zinc-blende CuCl in F-43m by DFT (PBEsol) -> calculated direct band gap 0.524 eV [measured: band gap 3.39 eV (2 K)]
Ca<sub>3</sub>Ir<sub>2</sub>O<sub>6</sub> in R-3c, no. 167 by DFT (r2SCAN) -> calculated direct band gap 1.437 eV
CdGa4Sb4Se in R3m, +1.6% biaxial strain in the (0001) plane by GW (G₀W₀@r²SCAN) (remark: doubtful: the result may have an error that comes from the set-up or the analysis) -> calculated direct band gap 0.798 eV
Br<sub>6</sub>Pb<sub>2</sub>Sr in R-3m, no. 166 by hybrid DFT (HSE06) -> calculated direct band gap 3.535 eV, directionally averaged hole effective mass (harmonic mean) 1.730 mₑ
GePb<sub>2</sub>SSn<sub>2</sub>Te<sub>4</sub> in Imm2, no. 44 by HLE17 -> calculated direct band gap 1.217 eV
C<sub>2</sub>F<sub>6</sub>O in P2<sub>1</sub>/m, no. 11 by GW (G₀W₀@HSE06) -> calculated direct band gap 10.43 eV
MgSc<sub>2</sub>Se<sub>4</sub> in I-4, no. 82 by PBEsol0 -> calculated direct band gap 4.027 eV [measured: MgSc2Se4 (Fd-3m): optical gap 2.3 eV (a weak edge, below a stronger one near 2.8 eV, at 295 K, from a Tauc plot of absorption, on a powder)]
pyrochlore O<sub>7</sub>Sc<sub>2</sub>Si<sub>2</sub> in Fd-3m, no. 227 by HSE03 -> calculated direct band gap 5.439 eV
Ni<sub>2</sub>O<sub>3</sub>Sr in Cmmm, no. 65 by hybrid DFT (HSE06) (remark: doubtful) -> calculated direct band gap 2.460 eV
C4H20B4Cl2N2O6 in P-1, +2.4% uniaxial strain along [010] by HSE06+D3 -> calculated direct band gap 5.445 eV, directionally averaged hole effective mass (harmonic mean) 4.999 mₑ
NaCl-type OSr, ε<sub>biax</sub> = +3% in the (110) plane, all other strains zero by DD-r²SCANH -> calculated direct band gap 6.011 eV [measured: unstrained OSr (NaCl structure, Fm-3m): smallest direct gap 5.79 eV (2 K, at X)]
C14H4S12 in P-1, at 4 GPa by DD-r²SCANH -> calculated direct band gap 2.004 eV
C<sub>18</sub>H<sub>10</sub>O<sub>4</sub> in P-1, no. 2 by SCC-DFTB+LJ (tight binding) -> calculated direct band gap 1.833 eV
NaO<sub>6</sub>Pb<sub>2</sub>Sc in R3, no. 146 by DD-r²SCANH -> calculated direct band gap 2.304 eV
HgS<sub>6</sub>Zn<sub>5</sub> in P1, no. 1 by GLLB-SC -> calculated direct band gap 2.281 eV
Cd<sub>3</sub>Hg<sub>2</sub>Te<sub>6</sub>Zn in P3m1, no. 156 by TASK -> calculated direct band gap 0.957 eV